Calculated properties

* YGa2Al3N6 (space group P3m1): PET-OMAD-S (machine-learned potential) elastic stiffness constant C11 285.7 GPa, elastic stiffness constant C12 109.0 GPa, elastic stiffness constant C13 97.90 GPa, elastic stiffness constant C33 310.6 GPa, elastic stiffness constant C44 -349.8 GPa
* MoCoNi (space group P3m1): EAM (force field) elastic stiffness constant C11 182.0 GPa, elastic stiffness constant C12 90.59 GPa, elastic stiffness constant C13 72.36 GPa, elastic stiffness constant C33 240.4 GPa, elastic stiffness constant C44 29.77 GPa
* PbHgSeTe (space group R3m): PET-OMat-S (machine-learned potential) elastic stiffness constant C11 20.58 GPa, elastic stiffness constant C12 23.96 GPa, elastic stiffness constant C13 11.84 GPa, elastic stiffness constant C33 38.40 GPa, elastic stiffness constant C44 -11.45 GPa
* B1 silver chloride, cell parameters taken from AgBr: DFT (PBEsol) elastic stiffness constant C11 24.91 GPa, elastic stiffness constant C12 28.36 GPa, elastic stiffness constant C44 8.07 GPa; vs measured: unstrained AgCl (Fm-3m): C12 = 36 GPa (single crystal, 298 K), C44 = 6.892 GPa (single crystal, 20 K, ultrasonic); unstrained AgCl (cubic, Fm-3m): C11 = 59.6 GPa (single crystal, 298 K)
* KAsCO (space group R3m): DFT-LDA (remark: doubtful: the cell is unstable against strain in DFT) elastic stiffness constant C11 15.53 GPa, elastic stiffness constant C12 13.79 GPa, elastic stiffness constant C13 9.05 GPa, elastic stiffness constant C33 13.50 GPa, elastic stiffness constant C44 -16.87 GPa
* TiTaCo2 (space group P4/mmm): SevenNet-0 (machine-learned potential) elastic stiffness constant C11 152.2 GPa, elastic stiffness constant C12 171.3 GPa, elastic stiffness constant C13 179.6 GPa, elastic stiffness constant C33 260.2 GPa, elastic stiffness constant C44 7.45 GPa
* In2S2Te (space group I4/mmm): PET-OMat-S (machine-learned potential) (remark: doubtful: it relaxed to a cell whose proportions differ from the given one's by over 8%) elastic stiffness constant C11 -22.60 GPa, elastic stiffness constant C12 125.3 GPa, elastic stiffness constant C13 50.37 GPa, elastic stiffness constant C33 59.54 GPa, elastic stiffness constant C44 -16.77 GPa
* MgPbCSe (space group R3m): MACE-MPA-0 (machine-learned potential) elastic stiffness constant C11 56.86 GPa, elastic stiffness constant C12 21.85 GPa, elastic stiffness constant C13 20.42 GPa, elastic stiffness constant C33 92.76 GPa, elastic stiffness constant C44 -1.37 GPa
* MgTiO3 (magnesium titanate) (space group P4mm): SevenNet-l3i5 (machine-learned potential) (remark: doubtful: the cell is unstable against strain in DFT) elastic stiffness constant C11 158.8 GPa, elastic stiffness constant C12 25.15 GPa, elastic stiffness constant C13 32.25 GPa, elastic stiffness constant C33 77.84 GPa, elastic stiffness constant C44 -96.75 GPa
* MgSnO3 (magnesium metastannate) (space group R3m): DFT (PBE) (remark: doubtful: the cell is unstable against strain in DFT) elastic stiffness constant C11 187.6 GPa, elastic stiffness constant C12 90.86 GPa, elastic stiffness constant C13 53.96 GPa, elastic stiffness constant C33 176.7 GPa, elastic stiffness constant C44 -67.02 GPa
* rhombohedral sodium hexafluoroarsenate: MACE-MPA-0 (machine-learned potential) (remark: doubtful: the cell is unstable against strain in DFT) elastic stiffness constant C11 -11.26 GPa, elastic stiffness constant C12 34.41 GPa, elastic stiffness constant C13 10.84 GPa, elastic stiffness constant C33 29.98 GPa, elastic stiffness constant C44 8.13 GPa
* SrInAl2As (space group P3m1): MACE-MPA-0 (machine-learned potential) elastic stiffness constant C11 42.66 GPa, elastic stiffness constant C12 28.26 GPa, elastic stiffness constant C13 27.82 GPa, elastic stiffness constant C33 45.89 GPa, elastic stiffness constant C44 0.40 GPa
* FeCoNi6 (space group R-3m): MEAM (force field) elastic stiffness constant C11 309.5 GPa, elastic stiffness constant C12 147.6 GPa, elastic stiffness constant C13 83.24 GPa, elastic stiffness constant C33 371.0 GPa, elastic stiffness constant C44 20.72 GPa
* Ba2SbNbTe6 (space group P-3m1): PET-MAD-S 1.6 (machine-learned potential) elastic stiffness constant C11 47.01 GPa, elastic stiffness constant C12 28.97 GPa, elastic stiffness constant C13 11.09 GPa, elastic stiffness constant C33 20.15 GPa, elastic stiffness constant C44 -8.14 GPa
* LiRhPtBi (space group F-43m): PET-OMAD-S (machine-learned potential) elastic stiffness constant C11 57.82 GPa, elastic stiffness constant C12 164.5 GPa, elastic stiffness constant C44 46.07 GPa
* PtGe (space group F-43m): PET-MAD-S 1.6 (machine-learned potential) elastic stiffness constant C11 125.5 GPa, elastic stiffness constant C12 117.6 GPa, elastic stiffness constant C44 -1.33 GPa
* ZnY2SnS6 (space group P-6m2): PET-OMat-S (machine-learned potential) elastic stiffness constant C11 64.89 GPa, elastic stiffness constant C12 65.87 GPa, elastic stiffness constant C13 57.77 GPa, elastic stiffness constant C33 83.44 GPa, elastic stiffness constant C44 32.27 GPa
* LaLuNb2O8 (space group I-4): SevenNet-l3i5+D3(BJ) (machine-learned potential) elastic stiffness constant C11 219.2 GPa, elastic stiffness constant C12 121.1 GPa, elastic stiffness constant C13 80.15 GPa, elastic stiffness constant C33 185.7 GPa, elastic stiffness constant C44 33.60 GPa
* GaSn2 (space group Fm-3m), cell parameters taken from AgSn2: DFT-LDA elastic stiffness constant C11 78.59 GPa, elastic stiffness constant C12 65.07 GPa, elastic stiffness constant C44 -9.42 GPa
* TbCdAs (space group P-6m2): MACE-MPA-0 (machine-learned potential) elastic stiffness constant C11 86.78 GPa, elastic stiffness constant C12 102.3 GPa, elastic stiffness constant C13 41.00 GPa, elastic stiffness constant C33 110.0 GPa, elastic stiffness constant C44 37.41 GPa
* Ta4Ge3C (space group P-43m): PET-OMAD-S (machine-learned potential) (remark: doubtful: the cell is unstable against strain in DFT) elastic stiffness constant C11 129.5 GPa, elastic stiffness constant C12 117.6 GPa, elastic stiffness constant C44 -17.71 GPa
* Ag3Co3Sn2 (space group R3m): SevenNet-l3i5 (machine-learned potential) elastic stiffness constant C11 197.4 GPa, elastic stiffness constant C12 113.3 GPa, elastic stiffness constant C13 90.52 GPa, elastic stiffness constant C33 180.4 GPa, elastic stiffness constant C44 14.09 GPa
* RuFeO3 (space group R3m): PET-OMat-S (machine-learned potential) elastic stiffness constant C11 121.0 GPa, elastic stiffness constant C12 57.76 GPa, elastic stiffness constant C13 50.15 GPa, elastic stiffness constant C33 132.7 GPa, elastic stiffness constant C44 -38.47 GPa, highest Gamma-point phonon wavenumber of the calculated cell 689.9 cm^-1
* Nb6InSn (space group Pm-3): PET-OMat-S (machine-learned potential) elastic stiffness constant C11 151.1 GPa, elastic stiffness constant C12 135.8 GPa, elastic stiffness constant C44 -0.55 GPa
* AgBi2 (space group P6/mmm): r2SCAN meta-GGA (remark: doubtful: the cell is unstable against strain in DFT) elastic stiffness constant C11 50.57 GPa, elastic stiffness constant C12 93.12 GPa, elastic stiffness constant C13 21.71 GPa, elastic stiffness constant C33 124.9 GPa, elastic stiffness constant C44 -5.84 GPa
* InBN2 (space group P3m1): PET-MAD-S 1.6 (machine-learned potential) (remark: doubtful: the cell is unstable against strain in DFT) elastic stiffness constant C11 13.37 GPa, elastic stiffness constant C12 367.0 GPa, elastic stiffness constant C13 115.7 GPa, elastic stiffness constant C33 570.4 GPa, elastic stiffness constant C44 42.04 GPa
* WAl (space group P4/mmm): DFT (PBEsol) (remark: doubtful: the cell is unstable against strain in DFT) elastic stiffness constant C11 449.0 GPa, elastic stiffness constant C12 67.84 GPa, elastic stiffness constant C13 117.4 GPa, elastic stiffness constant C33 319.0 GPa, elastic stiffness constant C44 84.38 GPa
* AgZnH3 (space group Pm-3m): DFT (PBE) (remark: doubtful: the cell is unstable against strain in DFT) elastic stiffness constant C11 48.83 GPa, elastic stiffness constant C12 76.64 GPa, elastic stiffness constant C44 -21.82 GPa
* TaMo2N3 (space group P-3m1): SevenNet-l3i5 (machine-learned potential) elastic stiffness constant C11 26.77 GPa, elastic stiffness constant C12 909.3 GPa, elastic stiffness constant C13 289.4 GPa, elastic stiffness constant C33 381.1 GPa, elastic stiffness constant C44 -1258 GPa
* KBa6Sc (space group P-6m2): PET-MAD-S 1.6 (machine-learned potential) elastic stiffness constant C11 -23.50 GPa, elastic stiffness constant C12 42.98 GPa, elastic stiffness constant C13 2.77 GPa, elastic stiffness constant C33 20.26 GPa, elastic stiffness constant C44 0.90 GPa
* NiFe (space group Pm-3m): PET-OMat-S (machine-learned potential) (remark: doubtful: the cell is unstable against strain in DFT) elastic stiffness constant C11 22.06 GPa, elastic stiffness constant C12 187.3 GPa, elastic stiffness constant C44 94.73 GPa
* PbZnSeTe (space group P3m1): PET-MAD-S 1.6 (machine-learned potential) elastic stiffness constant C11 50.94 GPa, elastic stiffness constant C12 23.66 GPa, elastic stiffness constant C13 21.04 GPa, elastic stiffness constant C33 25.33 GPa, elastic stiffness constant C44 -12.08 GPa